TiVCo₂Si₂ (titanium vanadium cobalt silicide) in P2₁/m, (010)-oriented surface, d_slab = 7.2 Å
functional: LDA
density of states within about 0.2 eV of the Fermi energy: 1.107 states/eV per atom

Na₂TaNbO₆ (sodium tantalum niobium oxide) in R-3, (11-20)-oriented surface, d_slab = 11.0 Å
functional: PBEsol
E_vac − E_CBM: 3.73 eV

CdI2-type germanium(II) iodide in P-3m1, sheet, N = 4 layers
functional: rev-vdW-DF2
E_vac − E_CBM: 4.01 eV

AlCu intermetallic in C2/m, (100)-oriented surface, d_slab = 4.3 Å
functional: EAM (force field)
surface energy γ: 1.19 J m⁻²

Sr2MgB2O6 in C2/m, (100) surface, 11.8 Å film
functional: PBE0@PBE
calculated bandgap: 5.58 eV
expt.: bulk Sr2MgB2O6 (C2/m): optical gap = 7.21 eV (single crystal, UV cut-off edge in transmission)

TaS₂ (tantalum disulphide) in R-3m, sheet, N = 2 layers
functional: PBE+D3(BJ)
density of states within about 0.2 eV of the Fermi energy: 0.482 states/eV per atom

Sr₆AlGaN₆ (strontium aluminum gallium nitride) in P-6, neutral nitrogen vacancy defect (Vac_N) (next to 1 Ga), 28-atom cell, chemical potentials of the pure elements
functional: PBE
E_f: 1.28 eV

YRu2Si2 in I4/mmm
functional: PET-OMat-S (machine-learned potential)
E_f: -0.90 eV atom⁻¹

CaSO₄ (anhydrous calcium sulfate) in Pmn2₁, neutral calcium vacancy defect (Vac_Ca), 24-atom cell, chemical potentials of the pure elements
functional: PBEsol
E_f: 10.88 eV

ZrS₂ (zirconium disulphide) in P-3m1, sheet, N = 3 layers
functional: LDA
valence band maximum below the vacuum level: 6.45 eV
expt.: ZrS2 (P-3m1): ionisation energy = 6.9 eV (single crystal, (001) face, photoemission threshold)

AgHf₂N₃ (silver hafnium nitride) in R-3m, (11-20)-oriented surface, d_slab = 9.8 Å
functional: PBEsol
avg. NN distance rNN: 2.042 Å
film thickness t from the outermost nuclear positions: 8.344 Å
smallest interatomic separation: 1.972 Å

Lu₄Pt₂CoNiSb₄ in R3m
functional: MACE-MPA-0 (machine-learned potential)
single-crystal elastic constant C44: 53.91 GPa
largest normal-mode wavenumber at the simulation cell's Brillouin-zone center: 189.3 1/cm

MoReSn₂S₈ (molybdenum rhenium tin sulfide) in P3m1, neutral sulfur vacancy defect (Vac_S) (site 2 of 8), 36-atom cell, chemical potentials of the pure elements
functional: PET-OMat-S (machine-learned potential)
remark: doubtful: it includes the strain energy of another functional's geometry
E_f: 0.71 eV

MoWS₃Se in P3m1, neutral selenium vacancy defect (Vac_Se) (next to 3 W), supercell of 36 atoms
functional: PBE+D3(BJ)
average outward movement of the atoms coordinating the defect site: -0.060 Å
max. displacement of host atoms: 0.069 Å

cinnabar mercury(II) telluride in P3₁21
functional: HSE06@PBE
calculated smallest valence-to-conduction band gap at the same k-point: 0.939 eV
expt.: HgTe (F-43m): band gap = 0.0 eV (300 K)

rutile GeO2 in P42/mnm, F substituting for O, under -1.6% of biaxial strain in the (001) plane, 12.5% F
functional: PBEsol
cell length a: 4.359 Å
lattice constant c: 3.058 Å
mean dopant-site bond length (CN = 3): 2.052 Å
ΔV/V (per-atom volumes): 4.884 %

Li₂CaSiO₄ (lithium calcium orthosilicate) in I-42m, (100)-oriented surface, d_slab = 7.5 Å
functional: rigid-ion Morse (force field)
surface energy γ: 1.26 J m⁻²

GaAl₂InO₆ (gallium aluminum indium oxide) in Cm
functional: PBE+D3(BJ)
remark: doubtful: it includes the strain energy of another functional's geometry
E_f: -2.28 eV atom⁻¹

WC (tungsten monocarbide) in P6₃/mmc, (10-10)-oriented surface, d_slab = 7.6 Å
functional: PBEsol
remark: doubtful: it includes the strain energy of another functional's geometry
surface energy γ: 2.94 J m⁻²
expt.: WC (P-6m2): mean surface energy = 2.8 J/m²

BiSbSeTe₂, tin substituting for bismuth (Sn_Bi) in a sheet, substituted fraction x = 1/4
functional: r²SCAN
remark: doubtful: the moment doesn't fit the electron count, so bands are partly filled on this k-mesh
M_tot per cell: 0.778 μ_B
max. atomic spin moment ms: 0.115 μ_B

TaMoCuAl₅ intermetallic in P4/mmm, gallium substituting for aluminum (Ga_Al) (next to 6 Al, 2 Cu, 2 Mo and 2 Ta), substituted fraction x = 1/20
functional: PBEsol
cell length a: 3.778 Å
lattice constant c: 8.349 Å
mean dopant-site bond length (CN = 12): 2.775 Å
ΔV/V (per-atom volumes): -0.109 %

LaCuAl₃ intermetallic in I4mm, (100)-oriented surface, d_slab = 6.4 Å
functional: PET-MAD-S 1.6 (machine-learned potential)
surface energy γ: 1.31 J m⁻²

Pt₄S₄Se₃Te in P1, neutral antisite selenium on the platinum sublattice (Se_Pt) (next to 4 S and 2 Se), supercell of 24 atoms
functional: rev-vdW-DF2
remark: doubtful: the average over energy may be far from the value at the Fermi level itself, and can even change the other way
density of states within about 0.4 eV of the Fermi energy: 0.255 states/eV per atom

GeSi₅ in C2/m, phosphorus substituting for silicon (P_Si) (site 2 of 5), substituted fraction x = 1/30
functional: PBE
remark: doubtful: it includes the strain energy of another functional's geometry
ΔE_sub: 0.15 eV

Zn₅S₃Se₂ in Cm, neutral zinc vacancy defect (Vac_Zn) (site 4 of 5), supercell of 30 atoms
functional: vdW-DF2
remark: doubtful: the moment doesn't fit the electron count, so bands are partly filled on this k-mesh
M_tot per cell: 0.665 μ_B
max. atomic spin moment ms: 0.145 μ_B

GeSi₂N₄ in Pm, neutral nitrogen vacancy defect (Vac_N) (site 1 of 8), supercell of 28 atoms
functional: PBEsol
remark: doubtful: the moment doesn't fit the electron count, so bands are partly filled on this k-mesh
M_tot per cell: 0.599 μ_B
max. atomic spin moment ms: 0.047 μ_B

fcc titanium, scandium on a lattice site (Sc_Ti), substituted fraction x = 1/27
functional: PBEsol
density of states within about 0.4 eV of the Fermi energy: 1.700 states/eV per atom

HfTiSn₂S₈ (hafnium titanium tin sulfide) in C2/m
functional: PBEsol
polycrystalline transverse sound velocity: 2.434 km/s
elastic Debye temperature θD: 285.9 K

AlIn₃P₄ (aluminum indium phosphide) in P-43m
functional: PBEsol+D3(BJ)
calculated largest gap near EF: 1.123 eV
calculated E_LUMO − E_HOMO: 1.123 eV
expt.: AlIn3P4 (alloy, P63mc): band gap = 2.05 eV (nanostructure, 300 K, cathodoluminescence)

TaMo₃S₅Te₃ in Pm, neutral sulfur vacancy defect (Vac_S) (site 4 of 5), supercell of 24 atoms
functional: PBE+D3(BJ)
average outward movement of the atoms coordinating the defect site: -0.112 Å
max. displacement of host atoms: 0.244 Å

chalcopyrite copper aluminium disulphide, (110)-oriented surface, d_slab = 5.6 Å
functional: LDA
calculated smallest valence-to-conduction band gap at the same k-point: 1.394 eV
expt.: bulk CuAlS2 (I-42d): band gap = 3.5 eV (optical absorption and thermoreflectance)

InGaS₂ (indium gallium sulfide) in R3m
functional: PET-OMAD-S+D3(BJ) (machine-learned potential)
V/N: 22.2 Å^3/atom